[PBEsol] SrAlB2O6 in R-3: V/N = 11 Å^3/atom
[LDA] monoclinic NbTe2 in C2/m, +1.5% uniaxial strain parallel to [010]: V/N = 25 Å^3/atom [lab value: unstrained NbTe2 (C2/m): volume 26.20 Å³/atom (diffraction)]
[HSE06] Sr5N2Se2 in C2/m, at 6 GPa: V/N = 24 Å^3/atom
[PET-OMAD-S (machine-learned potential)] TaWSe5 in C2/c: V/N = 25 Å^3/atom
[SevenNet-l3i5 (machine-learned potential)] CeCoNiBi2 in P4/nmm: V/N = 22 Å^3/atom
[PET-MAD-S 1.6+D3(BJ) (machine-learned potential)] Zr2PtS6 in P-31m, +2% biaxial strain in the (0001) plane: V/N = 22 Å^3/atom
[rVV10] C3H6N6O5 in P21/c, under an applied pressure of 6 GPa: V/N = 8 Å^3/atom [lab value: C3H6N6O5 (P21/c) at ambient pressure: volume 9.64 Å³/atom (173 K, diffraction)]
[r2SCAN+D3(BJ)] CTe2 in Cmce, under an applied pressure of 4 GPa: V/N = 25 Å^3/atom